rhombohedral AgYTe2 (R3m, rhombohedral)
functional: PET-OMat-S (machine-learned potential)
remark: without LO-TO splitting
highest Γ-point phonon frequency: 206 cm⁻¹

CsMgAuTe2 (Cmme)
functional: r2SCAN
remark: without LO-TO splitting
highest Γ-point phonon frequency: 285 cm⁻¹

tetragonal AgHg2InTe4 (I-42m, tetragonal)
functional: r2SCAN
remark: without LO-TO splitting
highest Γ-point phonon frequency: 161 cm⁻¹

NaK2Br3 (I4/mmm), on the lattice of NaK2Cl3
functional: r2SCAN
remark: without LO-TO splitting
highest Γ-point phonon frequency: 195 cm⁻¹

tetragonal InVO4 (I4_1/a, tetragonal)
functional: r2SCAN
remark: without LO-TO splitting
highest Γ-point phonon frequency: 833 cm⁻¹
experiment: InVO4 (Cmcm): highest zone-centre phonon 918 cm⁻¹ (Raman)

half-Heusler ZrRhBi, (001) plane strained biaxially by -2%
functional: PBEsol
remark: without LO-TO splitting
highest Γ-point phonon frequency: 206 cm⁻¹

Sr2Ca2SbBiO (I4mm), +2% uniaxial strain along [001], other dimensions held
functional: PBEsol
remark: without LO-TO splitting
highest Γ-point phonon frequency: 285 cm⁻¹

monoclinic La2Ti2O7 (C2/m, monoclinic)
functional: PBEsol
remark: without LO-TO splitting
highest Γ-point phonon frequency: 835 cm⁻¹

tetragonal CsK3S2 (P-4m2, tetragonal)
functional: PBEsol
remark: without LO-TO splitting
highest Γ-point phonon frequency: 182 cm⁻¹

r-BN (R3m), at 4.5 GPa
functional: rev-vdW-DF2
remark: without LO-TO splitting
highest Γ-point phonon frequency: 1365 cm⁻¹
experiment: BN (rhombohedral, ABC stacking, R3m) at ambient pressure: highest zone-centre phonon 1366 cm⁻¹ (powder, Raman spectroscopy)

rhombohedral Au2AgGa (R-3m, rhombohedral)
functional: PBEsol
remark: without LO-TO splitting
highest Γ-point phonon frequency: 185 cm⁻¹

trigonal BaPb2Te3 (P-3m1, trigonal)
functional: AM05
remark: without LO-TO splitting
highest Γ-point phonon frequency: 118 cm⁻¹

AuNiIn (F-43m)
functional: BEEF-vdW
remark: without LO-TO splitting
highest Γ-point phonon frequency: 150 cm⁻¹

LiNbO3-type ZnTiO3 (R3c, rhombohedral)
functional: r2SCAN+D3(BJ)-ATM
remark: without LO-TO splitting
highest Γ-point phonon frequency: 788 cm⁻¹

rhombohedral MgInAlO4 (R3m, rhombohedral)
functional: MACE-MPA-0 (machine-learned potential)
remark: without LO-TO splitting
highest Γ-point phonon frequency: 670 cm⁻¹

CsCl-type CsAu (Pm-3m, cubic)
functional: PBEsol
remark: without LO-TO splitting
highest Γ-point phonon frequency: 60 cm⁻¹

tetragonal Cu2CaSiSe4 (I-42m, tetragonal)
functional: r2SCAN
remark: without LO-TO splitting
highest Γ-point phonon frequency: 411 cm⁻¹

tetragonal ScGa2AlN4 (P-4m2, tetragonal)
functional: PBEsol
remark: without LO-TO splitting
highest Γ-point phonon frequency: 745 cm⁻¹

MgTi2W (P4/mmm)
functional: N12
remark: doubtful: the result may have an error that comes from the set-up or the analysis; without LO-TO splitting
highest Γ-point phonon frequency: 364 cm⁻¹

rhombohedral CsKBr2 (R-3m, rhombohedral), at a pressure of 1 GPa
functional: HSE06
remark: without LO-TO splitting
highest Γ-point phonon frequency: 124 cm⁻¹

rhombohedral Sn3TeSe5 (R3, rhombohedral), same cell size and shape as Pt3TeSe5
functional: rVV10
remark: without LO-TO splitting
highest Γ-point phonon frequency: 217 cm⁻¹

Mg2Si2PSbAs2 (C2)
functional: r2SCAN
remark: without LO-TO splitting
highest Γ-point phonon frequency: 450 cm⁻¹

rhombohedral Pb4MgS5 (R-3m, rhombohedral), at a pressure of 2 GPa
functional: HSE06
remark: without LO-TO splitting
highest Γ-point phonon frequency: 296 cm⁻¹

rhombohedral SrB2PtO6 (R-3, rhombohedral), at a pressure of 8 GPa
functional: r2SCAN
remark: without LO-TO splitting
highest Γ-point phonon frequency: 1319 cm⁻¹

tetragonal Sr3Sc2O5S (P4/mmm, tetragonal), (001) plane strained biaxially by +2.25%
functional: r2SCAN+D3(BJ)
remark: without LO-TO splitting
highest Γ-point phonon frequency: 754 cm⁻¹

hcp Hf, (10-10) plane strained biaxially by +1%
functional: r2SCAN
remark: without LO-TO splitting
highest Γ-point phonon frequency: 87 cm⁻¹

trigonal YAl2Ge2 (P-3m1, trigonal)
functional: rev-vdW-DF2
remark: without LO-TO splitting
highest Γ-point phonon frequency: 279 cm⁻¹

SrWO4 (I41/a), on the lattice of BaWO4
functional: PBEsol
remark: without LO-TO splitting
highest Γ-point phonon frequency: 892 cm⁻¹
experiment: unstrained SrWO4 (I41/a): highest zone-centre phonon 921 cm⁻¹ (room-temperature Raman scattering)

beta-MoGe2 (I4/mmm), -3.6% uniaxial strain along [100], other dimensions held
functional: PBEsol
remark: without LO-TO splitting
highest Γ-point phonon frequency: 272 cm⁻¹

rhombohedral Si5Ge3Sn2 (R3m, rhombohedral)
functional: r2SCAN
remark: without LO-TO splitting
highest Γ-point phonon frequency: 482 cm⁻¹

antiperovskite Ni3ZnC, (001)-plane biaxial strain: +1.6%, cell clamped out of plane
functional: HSE06
remark: without LO-TO splitting
highest Γ-point phonon frequency: 551 cm⁻¹

orthorhombic Ca2CuO3 (Immm, orthorhombic), (100)-plane biaxial strain: +2%, cell clamped out of plane
functional: CHGNet 0.3.0 (machine-learned potential)
remark: without LO-TO splitting
highest Γ-point phonon frequency: 506 cm⁻¹
experiment: unstrained Ca2CuO3 (Immm): highest zone-centre phonon 670 cm⁻¹ (powder, FTIR transmission)